magnesium orthosilicate (Fd-3m) was studied in DFT-PBEsol, where its theoretical electronic band gap equals 4.93 eV. Measurements on Mg2SiO4 (forsterite, Pnma) find an optical gap of 7.5 eV (single crystal, onset of absorption, possibly excitonic, band gap may be higher, optical transmission).
Within GFN1-xTB (tight binding), CGeSi3 (R3m) (under biaxial strain of +2.4% in the (0001) plane) is found to have a theoretical electronic band gap of 0.00 eV.
Pb3SSe2 (C2/m) (+2.4% biaxial strain in the (001) plane) was studied in DFT (LDA), where its theoretical electronic band gap equals 0.00 eV.
gallium(III) nitride (P63/mmc) was studied in rev-vdW-DF2, where its theoretical electronic band gap equals 1.28 eV. In experiments on GaN (hexagonal, P63mc), the band gap is 3.45 eV.
Al2CuRh (C2/m) was studied in DFT-r2SCAN, where its theoretical electronic band gap equals 0.00 eV.
2H-copper gallium oxide was studied in DFT-HSE06, where its theoretical electronic band gap equals 2.46 eV. Experiment gives CuGaO2 (phase not stated) an optical gap of 3.6 eV (direct absorption edge, at F and L points).
Within DFT-PBEsol, HfO8Si2Zr (I-4m2) (+4.5% biaxial strain in (001), no Poisson relaxation) is found to have a theoretical electronic band gap of 4.29 eV.
Ge2VSbS5 (P3m1) was studied in HSE03 (remark: doubtful: the step to a band edge, which was taken from another method's bands, may not hold here), where its theoretical electronic band gap equals 0.44 eV.
Within DFT-r2SCAN, MgO2Sn (P4mm) (under 2 GPa pressure) is found to have a theoretical electronic band gap of 1.53 eV.
GaInO6Y2 (P-6m2) (under +3.6% shear between [11-20] and [0001]) was studied in PBE0@PBE, where its theoretical electronic band gap equals 4.42 eV.
BaHf2O6Sr (Cmmm) (-1.5% [100] uniaxial strain) was studied in DFT-PBEsol, where its theoretical electronic band gap equals 3.67 eV.
ordered Zr0.5Ti0.5O2 (P-4m2) was studied in rSCAN, where its theoretical electronic band gap equals 2.89 eV. When Zr0.5Ti0.5O2 (alloy, Pbcn) is measured, the band gap is 3.65 eV (diffuse reflectance at room temperature).